compound; symmetry; system; experimental value; functional; remark; result
ordered Ge0.5Si0.5O2; P21; (1 0 0)-oriented surface, 13.2 Å film; -; optB86b-vdW; doubtful: it includes the strain energy of another functional's geometry; surface energy 1.43 J/m2
B31 MnP; -; (0 0 1)-oriented surface, 8.8 Å film; -; PBE; -; "density of states within about 0.2 eV of the Fermi level 0.610 states/eV per atom; spin polarisation near the Fermi level -38.42 %; largest spin moment on one atom 2.320 μB"
MgZnSi2N4; Pc; neutral N vacancy (site 4 of 4), 32-atom cell, from the pure elements; -; SevenNet-l3i5 (machine-learned potential); -; formation energy 5.31 eV
SrAg2Sn2; I4/mmm; (1 0 0)-oriented surface, 6.9 Å film; -; SevenNet-0 (machine-learned potential); -; surface energy 0.52 J/m2
HfTiO4; I-4m2; (100) surface, 3.9 Å film; -; r2SCAN; -; electron affinity 3.34 eV
AlSb; F-43m; (110) surface, 6.6 Å film; electron affinity = 3.6 eV ((110) face, photoelectric threshold minus the band gap); r2SCAN+D3(BJ); -; electron affinity 4.87 eV
InGa4AlSb6; P3m1; neutral vacancy on the Ga sublattice (V_{Ga}) (site 1 of 4), 36-atom cell, from the pure elements; -; PBE; doubtful; formation energy 2.09 eV
FeB-type TiSi; Pnma; (1 0 0)-oriented surface, 16.1 Å film; -; PBE; -; density of states within about 0.2 eV of the Fermi level 0.492 states/eV per atom
NaCl-type InP; -; (0 0 1)-oriented surface, 16.4 Å film; InP (zincblende, F-43m): work function = 4.65 eV; r2SCAN; -; work function 4.71 eV
ordered Ga0.6Al0.4Sb; -; (11-20)-oriented film, about 9 Å thick ({110} on the underlying cubic axes); -; PBE; -; "lattice constant a 7.619 Å; lattice constant b 18.11 Å; mean distance to the nearest neighbour 2.679 Å; height between the outermost atoms 7.207 Å"
Y2InN3; Pmmm; -; -; PBEsol; -; calculated band gap 0.50 eV
Ba2YTaO6; Fm-3m; (1 1 0)-oriented surface, 6.0 Å film; bulk Ba2YTaO6 (Fm-3m): band gap = 4.6 eV (powder, diffuse reflectance); PBE0@PBE; -; calculated band gap 4.32 eV
Tl2Al2P2SbAs; Pm; -; -; PBE; -; volume 27.5 Å³/atom
Cd2P3I; C2/c; -; band gap = 1.74 eV (powder); PBE0@PBE; -; calculated band gap 2.44 eV
Ga2Al2P3As; R3m; (11-20)-oriented surface, 7.9 Å film; -; LDA; -; calculated smallest direct gap 1.531 eV
ordered W0.5Mo0.5Se2; C2/m; 2D sheet, 2 layers; -; LDA; -; ionization potential 5.45 eV
ZrSeS2; -; Hf substituting for Zr (next to 4 S and 4 Se) in a sheet, 1 in 8; -; WC; doubtful; ionization potential 5.65 eV
hexagonal CdTe; P63mc; (10-10)-oriented surface, 7.9 Å film; -; PBEsol; -; "mean distance to the nearest neighbour 2.739 Å; distance between the film's outermost nuclei 5.848 Å; shortest distance between two atoms 2.697 Å"
AuCdSb; F-43m; (110) surface, 11.8 Å film; -; PBE; -; density of states within about 0.2 eV of the Fermi level 0.352 states/eV per atom
Na2Au; I4/mcm; -; a = 7.417, c = 5.522 Å (CuAl2 type); PBEsol; -; "lattice constant a 7.284 Å; lattice constant c 5.560 Å; density 5.470 g/cm³; mean distance to the nearest neighbour 2.950 Å; shortest distance between two atoms 2.780 Å"
ordered Zr0.5Ti0.5O2; I-4m2; Bi at the Ti position (Bi_{Ti}), under -1% of biaxial strain in the (001) plane, 1 in 5; -; PBEsol; -; "net spin moment of the cell 1 μB; largest spin moment on one atom 0.110 μB"
TlGa3Ge4Te4; P1; neutral Ga vacancy (site 3 of 3), 24-atom cell; -; r2SCAN+rVV10; -; calculated gap between filled and empty levels 0.000 eV
In5AsSb4; I-4m2; (100) surface, 7.0 Å film; -; r2SCAN; doubtful: it includes the strain energy of another functional's geometry; surface energy 0.48 J/m2
Cd2Hg3ZnTe6; P3m1; -; -; HSEsol; -; calculated gap between filled and empty levels 0.329 eV